HfS2 (hafnium disulfide) in P63/mmc, isolated sheet, 1L | HSE06 hybrid DFT | calculated E_gap 1.8 eV [experiment: bulk HfS2 (P-3m1): band gap 1.96 eV]
3R-tungsten disulfide in R3m, isolated sheet, 2 monolayers | PBE0@PBE (remark: doubtful) | ionization potential 5.8 eV [experiment: WS2 (R3m): ionisation energy 5.74 eV (film, 1 layer)]
zinc-blende Sn0.5Ge0.5, (110) facet, slab thickness 4.4 Å, H-passivated | DFT (PBE) | conduction band minimum below the vacuum level 3.5 eV
PbSn2O3 in P21/m, (010) surface, 7.9 Å film | PBE+D3(BJ) | ionization potential 4.4 eV
pilsenite (Bi4Te3), Se_Te (3-fold site), 1/12 substitution | PBE+D3(BJ) | energy of substitution -0.2 eV
vacancy-ordered double perovskite cesium hexachlorostannate, (111) facet, d_slab = 6.0 Å | PBE+D3 | γ_surf 0.2 J m⁻²
GeSiO4 in P21, neutral Si vacancy, 24-atom cell | DFT (PBEsol) | total spin magnetic moment of the cell 4 Bohr magnetons | maximum site-projected spin moment 0.595 Bohr magnetons
ordered Cd0.25Hg0.25Zn0.5S in Cm | PBE+D3 | calculated E_gap 0.9 eV
willemite-II silicon nitride, In_Si, 8.33% In doping | DFT (PBEsol) | total spin magnetic moment of the cell 0.999 Bohr magnetons | maximum site-projected spin moment 0.079 Bohr magnetons
ordered Ga0.5Al0.5P in P3m1, (11-20) facet, d_slab = 9.6 Å | DFT-LDA (remark: doubtful: it includes the strain energy of another functional's geometry) | γ_surf 1.0 J m⁻²
HfNi, (001) slab, ~8 Å thick, outermost Hf replaced by Ti | DFT-LDA | work function φ 4.4 eV
VWSi2C4 in P3m1, neutral Si vacancy (site 2 of 2), 32-atom cell, from the pure elements | PET-OMat-S (machine-learned potential) | defect formation energy 4.3 eV
MnP-type NiSi in Pnma, Ge substituting for Si, 12.5% Ge | DFT-LDA | density of electronic states g(E) within roughly 0.4 eV on either side of the Fermi level 0.281 states/eV per atom
Fe3CoNi2 in C2/m, (010) surface, 7.2 Å film | DFT (PBE) | density of electronic states g(E) within roughly 0.2 eV on either side of the Fermi level 1.099 states/eV per atom | degree of spin polarisation around EF -65.29 % | maximum site-projected spin moment 2.939 Bohr magnetons
ordered Ta0.5Nb0.5Co2 in F-43m, v_Co^{0}, 24-atom host supercell, chemical potentials taken from the elemental phases | PET-OMat-S (machine-learned potential) | defect formation energy 1.9 eV
Ga2AlP3 in P3m1, (11-20) surface, 5.7 Å film | HSE06@PBE | calculated E_gap 1.1 eV